Calculations on rhombohedral Ca4Te3 in R-3m, #166 with r2SCAN+rVV10 yield an interband ε2 (0.5 eV) of 20, an interband ε2 (0.75 eV) of 5.0, an interband ε2 (1 eV) of 2.7, an interband ε2 (1.25 eV) of 1.8, an interband ε2 (1.5 eV) of 1.9 and an interband ε2 (2 eV) of 2.7.

Calculations on YSc8 in I4/mmm with DFT-r2SCAN yield a states at the Fermi level per eV per atom of its element (Y 4d) of 0.97 and a states at the Fermi level per eV per atom of its element (Sc 3d) of 0.82.

With DFT-r2SCAN, we obtain for orthorhombic TiNiP2 in Pnma, #62 an elastic constant (C11) of 247 GPa, an elastic constant (C12) of 99.3 GPa, an elastic constant (C13) of 88.6 GPa, an elastic constant (C22) of 306 GPa, an elastic constant (C23) of 113 GPa and an elastic constant (C33) of 244 GPa.

Calculations on cubic barium disilicide in P4332, #212 with DFT-HSE06 yield a theoretical least direct gap of 0.37 eV, a theoretical band gap with spin-orbit coupling of 0.36 eV and a theoretical least direct gap with spin-orbit coupling of 0.36 eV. As measured, BaSi2 (Pnma) has a smallest direct gap of 1.39 eV (film, 500 nm, 295 K, direct absorption edge from photocurrent spectrum). As measured, BaSi2 (orthorhombic, BaSi2 type, Pnma) has a band gap of 1.3 eV (300 K, indirect; one of two listed values).